zinc-blende InAs [F-43m] by GGA-PBE -> volume 29.7 Å³/atom; vs observed: volume 27.79 Å³/atom (diffraction)
(10-10)-oriented Fe2Ni surface [P-3m1], 3.5 Å slab by EAM (force field) -> surface energy 1.82 J/m2
WMo3SSe7 [Cm], two-dimensional structure, layer number N = 1 by PBE+D3(BJ) (remark: doubtful) -> electron affinity 3.85 eV
KO4Br [I4_1/a], barium-for-potassium substitution, substituted fraction x = 1/4 by GGA-PBEsol -> net spin moment of the cell 0.997 μB, largest spin moment on one atom 0.308 μB
MnAuSb [F-43m] by GGA-PBEsol (remark: not the ground state) -> density of states within about 0.4 eV of the Fermi level 0.499 states/eV per atom, spin polarisation near the Fermi level -41.38 %, largest spin moment on one atom 4.091 μB; vs observed: ordered moment 4.2 μB (for Mn)
SnPtS2Se2 [C2/m] by PBE+D3(BJ) -> formation energy -0.41 eV/atom
In5GaN6 [P3m1] by GGA-PBE -> lattice constant a 3.524 Å, lattice constant c 17.16 Å
BaPbH6 [R-3m], (11-20) surface, 10.9 Å film by GGA-PBEsol -> distance between the film's outermost nuclei 9.863 Å, shortest distance between two atoms 1.893 Å
Cr3Si-type Mo3Al by r²SCAN -> density of states within about 0.4 eV of the Fermi level 0.403 states/eV per atom
HfTe2 [P6_3mc] by PBE+D3(BJ) -> density of states within about 0.2 eV of the Fermi level 0.305 states/eV per atom
ScZn2Te3H [P-6m2] by SevenNet-l3i5 (machine-learned potential) -> volume 21.2 Å³/atom
GeSi2O6 [C2], aluminum-for-germanium substitution, 25% Al substitution by GGA-PBEsol -> net spin moment of the cell 0.999 μB, largest spin moment on one atom 0.151 μB
(11-20)-oriented ordered Ta0.5Nb0.5C surface [R-3m], 9.4 Å slab by GGA-PBEsol -> work function 3.99 eV
LaPt5 [P6/mmm], neutral platinum self-interstitial, 36-atom simulation cell by r²SCAN -> density of states within about 0.4 eV of the Fermi level 0.630 states/eV per atom
Ru3Co [Imm2] by GGA-PBEsol -> lattice constant a 2.662 Å, lattice constant b 8.316 Å, lattice constant c 4.546 Å, density 11.95 g/cm³, mean distance to the nearest neighbour 2.561 Å, shortest distance between two atoms 2.558 Å
2H-WSSe, two-dimensional structure, thickness of 3 layers by HSE (remark: doubtful) -> electron affinity 3.13 eV
vacancy-ordered double perovskite Rb2SnBr6 [Fm-3m], (111) surface, 19.1 Å film by LDA -> surface energy 0.16 J/m2
ordered Mg0.5Cd0.5 [Amm2] by PET-MAD-S 1.6 (machine-learned potential) -> formation energy -0.08 eV/atom; vs observed: CdMg (Pmma): formation enthalpy -16.7 kJ/mol (298 K)
(11-20)-oriented Li2NbBiO6 surface [R-3], 5.2 Å slab by vdW-DF-cx -> electron affinity 5.51 eV
YSc3AlN5 [Cm], neutral vacant scandium site (site 1 of 3), 50-atom simulation cell by r²SCAN -> mean outward shift of the defect site's first shell of neighbours 0.152 Å, largest shift of a host atom 0.227 Å
VTaSe4 [P-6m2], -0.8% biaxial strain in the (0001) plane by LDA -> density of states within about 0.4 eV of the Fermi level 0.681 states/eV per atom, spin polarisation near the Fermi level -5.99 %, largest spin moment on one atom 0.500 μB
(010)-oriented BaSbBr surface [Fdd2], 5.1 Å slab by PET-OMat-S+D3(BJ) (machine-learned potential) -> surface energy 0.38 J/m2
TiS2 [P-3m1], two-dimensional structure, thickness of 2 layers by LDA -> work function 5.94 eV
cubic AlSb by GGA-PBE -> theoretical band gap 1.28 eV; vs observed: band gap 1.6 eV (zincblende, 0 K)